Simulation summary

α-NbO2 [I41/a] by PBEsol => volume 11.6 Å³ per atom [expt.: volume = 11.69 Å³/atom (diffraction)]
cementite (Fe3C) by vdW-DF2 => volume 10.2 Å³ per atom [expt.: volume = 9.68 Å³/atom (180 K, diffraction)]